Calculated properties

Calculations on CoMnAsCl [P3m1, #156] (under an applied pressure of 4 GPa) with MACE-MPA-0 (machine-learned potential) yield a V/N of 16.7 A^3/atom.
With BLYP, we obtain for Zn3K2N2Te [P6/mmm, #191] (under an applied pressure of 1 GPa) a V/N of 25.9 A^3/atom.
In experiments on unstrained GaAs (F-43m), the volume is 22.59 Å³/atom (diffraction). Calculations on cubic gallium monoarsenide (under biaxial strain of +1.5% in the (001) plane) with GFN1-xTB (tight binding) yield a V/N of 24.4 A^3/atom.
Calculations on ordered Ta0.4Nb0.6N [Cm, #8] (under biaxial strain of +2% in the (001) plane) with PET-MAD-S 1.6 (machine-learned potential) yield a V/N of 11.2 A^3/atom.
Calculations on HfTaGe2Si2 [C2] with MACE-MPA-0 (machine-learned potential) yield a V/N of 16.0 A^3/atom.
With MACE-MPA-0 (machine-learned potential), we obtain for Zr2CaSrO6 [P4/mmm, #123] a V/N of 14.6 A^3/atom.
Calculations on Zr3Pb2CaO9 [Amm2, #38] (uniaxial [010] strain of +2%) with MACE-MPA-0 (machine-learned potential) yield a V/N of 15.2 A^3/atom.
Calculations on rocksalt magnesium selenide with PBE+D3 yield a V/N of 20.7 A^3/atom.
With DFT-PBEsol, we obtain for ZnCd4Mg2Se7 [R3m, #160] a V/N of 26.8 A^3/atom.
With DFT-PBE, we obtain for A-site-ordered spinel Cr4GaCuS8 a V/N of 17.7 A^3/atom.
Calculations on Ti4V3MoN4 [Pmm2] (+3% biaxial strain in the (010) plane) with DFT-PBEsol yield a V/N of 12.2 A^3/atom.
Measurements on TiSb (P63/mmc) find a volume of 22.91 Å³/atom (diffraction). With PET-OMAD-S (machine-learned potential), we obtain for NiAs-type TiSb [P63/mmc] (started as P63/mmc) a V/N of 21.3 A^3/atom.